First-principles data

tetragonal rutile tin(IV) oxide, (001) slab, slab thickness = 6.4 Å by PBE → calculated smallest direct gap 0.900 eV [experiment: bulk SnO2 (P42/mnm): band gap = 3.3 eV (powder, diffuse-reflectance absorption edge)]